Computed values

LDA (VWN) gives Co₆MoNb [P6̄m2, hexagonal] (-3.6% uniaxial strain along [11-20]) an electronic density of states near the Fermi level (within about 0.2 eV) of 1.046 states/eV per atom and a largest on-site spin moment of 0.000 μB.
WC predicts that FeMnPt₆ [P4/mmm, tetragonal] (on the lattice of MnFeNi6) has an electronic density of states near the Fermi level (within about 0.2 eV) of 1.022 states/eV per atom, a spin polarisation in the vicinity of the Fermi level of -6.46 % and a largest on-site spin moment of 2.971 μB.
PBEsol gives W2MoN3 [P-6m2] (-1% uniaxial strain along [1-100]) an electronic density of states near the Fermi level (within about 0.2 eV) of 0.535 states/eV per atom, an elastic strain energy of 1.880 meV/atom and a longitudinal stress in uniaxial tension (+) or compression (−) of -5.605 GPa.
WC predicts that a free-standing 2D crystal of NbS₂Se₂Ta has an electronic density of states near the Fermi level (within about 0.2 eV) of 0.703 states/eV per atom.
LDA predicts that AlFe [Pm3̄m, cubic] (at 2.5 GPa) has an electronic density of states near the Fermi level (within about 0.2 eV) of 1.048 states/eV per atom, an average v_F of 3.279 10⁵ m/s, a spin polarisation in the vicinity of the Fermi level of -73.88 % and a largest on-site spin moment of 0.791 μB. Measurements on AlFe (Pm-3m) at ambient pressure find an ordered moment of 0 μB (for Fe).
optB88-vdW predicts that In₄NPSb₂ [R3m, rhombohedral] has an electronic density of states near the Fermi level (within about 0.2 eV) of 0.214 states/eV per atom.
PBEsol predicts that Ag₃Cu₃Sn₂ [Pmm2, orthorhombic] (at 5 GPa) has an electronic density of states near the Fermi level (within about 0.2 eV) of 0.263 states/eV per atom.
vdW-DF-cx predicts that TiVSi4 [Amm2] (+2.4% biaxial strain in the (010) plane, other dimensions held) has an electronic density of states near the Fermi level (within about 0.2 eV) of 0.525 states/eV per atom.